DFT results

At the PBE+D3(BJ) level, the niobium tungsten sulfide NbWS4 (P-3m1) (-1.5% biaxial strain in the (0001) plane) shows an a-axis length of 3.176 angstrom, a lattice parameter c of 24.09 angstrom, a ρ of 6.391 g/cm^3, a mean NN distance of 2.425 angstrom, a minimum first-shell coordination distance d_min of Nb of 2.438 angstrom and a maximum first-shell bond length around niobium of 2.441 angstrom.

At the DFT-PBEsol level, Ba2SnTiO6 (P4/mmm) shows an a-axis length of 4.056 angstrom, a lattice parameter c of 8.076 angstrom, a ρ of 6.714 g/cm^3, a mean NN distance of 2.160 angstrom, a minimum first-shell coordination distance d_min of Ba of 2.816 angstrom and a maximum first-shell bond length around barium of 2.908 angstrom.

At the DFT-PBEsol level, Ca3PCl3 perovskite (+2.4% shear strain between [110] and [001]) shows a calculated band-gap energy of 1.59 eV.

According to PBE+D3(BJ), SnMoSe2Te2 (P-6m2) (remark: without LO-TO splitting) has a maximum zone-center phonon frequency (no LO-TO splitting) of 339 1/cm.

According to r2SCAN+rVV10, the zirconium titanium molybdenum selenide Zr2TiMoSe8 (P2/m) has an average DOS within approximately ±0.4 eV of the Fermi level of 0.423 states/eV per atom.

According to HSE06@PBE, the gallium aluminum arsenide Ga2AlAs3 (Cm) (Cm order with 44% unlike pairs) has a calculated band-gap energy of 1.24 eV.

According to DFT-PBE, Cd2SSe (P4/mmm) (remark: doubtful) has an average DOS within approximately ±0.2 eV of the Fermi level of 0.098 states/eV per atom.

At the SevenNet-l3i5 (machine-learned potential) level, the copper rhenium oxide CuReO4 (Fd-3m) shows a formation energy from the elements of -1.23 eV atom⁻¹.

According to rigid-ion Morse (force field), the strontium calcium zirconium oxide SrCaZr2O6 (Cmmm) has an atomic volume of 13.7 A^3/atom.

At the DFT-PBEsol level, cubic TaC shows an average DOS within approximately ±0.2 eV of the Fermi level of 0.313 states/eV per atom and a ⟨v_F⟩ of 9.641 10⁵ m/s.

According to DFT-PBEsol, Hf3MoC4 (R-3m) has a formation energy from the elements of -0.78 eV atom⁻¹.

According to PET-MAD-S 1.6 (machine-learned potential), In3Ga3N4As2 (P3m1) has a lowest ω_opt(Γ) (< 0 if imaginary) of 34.64 1/cm.

According to DFT (LDA), NaBaZrBiO6 (F-43m) (+2.4% biaxial strain in the (001) plane) has a strain energy of 16.35 meV per atom and a direction-averaged in-plane stress σ_ip (positive for tension) of 7.665 GPa.

According to LAK, TiS (P63/mmc) (+3% uniaxial strain along [11-20]) has an atomic volume of 15.5 A^3/atom. Experimentally, unstrained TiS (P63/mmc) has a volume of 15.18 Å³/atom (diffraction).

According to MS2, cubic perovskite PbSnO3 (Pm-3m) (at 2.5 GPa) has an atomic volume of 13.2 A^3/atom. Measurements on PbSnO3 (Fd-3m) at ambient pressure find a volume of 15.39 Å³/atom (diffraction).

At the PBE+D4 level, the bismuth antimonide BiSb (Fm-3m) shows a formation energy from the elements of 0.02 eV atom⁻¹.

At the PET-MAD-S 1.6 (machine-learned potential) level, Ni2PAs (Amm2) (-1.5% biaxial strain in the (001) plane) shows an atomic volume of 13.0 A^3/atom.

At the DFT-PBEsol level, In4SeS3 (Pm) shows a m_e* of 0.31 mₑ.

According to CHGNet 0.3.0 (machine-learned potential), Ge9Si7 (Pm) (-2.4% biaxial strain in the (100) plane) has a strain energy of 4.728 meV per atom and a direction-averaged in-plane stress σ_ip (positive for tension) of -1.434 GPa.

At the DFT (LDA) level, Ge2InBiTe5 (P-3m1) shows a calculated band-gap energy of 0.00 eV.

According to DFT-r2SCAN, NiRhAl2 intermetallic (P4/mmm) has an atomic volume of 12.5 A^3/atom.

At the DFT-PBEsol level, HfTiO4 (Pc) (-0.8% biaxial strain in the (001) plane) shows an a-axis length of 4.893 angstrom, a unit-cell edge length b of 4.906 angstrom, a lattice parameter c of 5.349 angstrom, a ρ of 7.553 g/cm^3, a mean NN distance of 1.902 angstrom and a minimum first-shell coordination distance d_min of Hf of 2.038 angstrom. In the lab, unstrained HfTiO4 (Pbcn) shows a density of 7.21 g/cm³.

According to HSE06@PBE, NaSrP (P-62m) (+0.5% biaxial strain in the (0001) plane) has a calculated minimum vertical band gap of 1.933 eV.

At the GFN1-xTB (tight binding) level, 24R-SiC (+3% biaxial strain in the (0001) plane) shows an atomic volume of 11.8 A^3/atom. Experimentally, unstrained SiC (24-layer polytype, R3m) has a volume of 10.37 Å³/atom (diffraction).

At the PBE+D3(BJ) level, zinc-blende HgSe (F-43m) shows a shear modulus (VRH average) of 12.47 GPa, an aggregate Young's modulus Y (VRH) of 34.45 GPa, a c11 of 56.74 GPa, a c12 of 44.29 GPa, a c44 of 19.80 GPa and a Poisson's ratio from the Hill-averaged bulk and shear moduli of 0.382. Experiment gives HgSe (F-43m) a shear modulus of 14.8 GPa (isotropic average of measured elastic constants), a C11 of 62.2 GPa (ultrasonic wave velocities), a C12 of 44 GPa (300 K), a C44 of 22.7 GPa (ultrasonic wave velocities) and a Poisson's ratio of 0.361 (isotropic average of measured elastic constants).

At the PET-MAD-S 1.6 (machine-learned potential) level, the indium gallium aluminum phosphide In4GaAlP6 (Cm) (+3% uniaxial strain along [100]) shows an atomic volume of 24.1 A^3/atom.

At the rev-vdW-DF2 level, a nanosheet of molybdenum selenide MoSe2 shows a mean in-plane stiffness (2D Young's modulus) of 105.5 N/m.

According to DFT-PBE, hcp Ti has an average DOS within approximately ±0.2 eV of the Fermi level of 1.082 states/eV per atom.

According to DFT-PBEsol, antiperovskite Sr3SnO (Pm-3m) has an atomic volume of 26.5 A^3/atom.

According to DFT-r2SCAN, a sheet of PtPdS4 (-3% biaxial strain in its plane) has an electron affinity (EA) of 5.18 eV.

According to DFT-PBE, TaCoCu intermetallic (Cmcm) (+1.5% shear strain between [001] and [010]) has a calculated band-gap energy of 0.00 eV.

At the DFT-PBEsol level, alpha-quartz GeO2 (P3_221) (+1% biaxial strain in the (0001) plane) (remark: doubtful) shows a m_h* (harmonic average over directions) of 4.380 mₑ.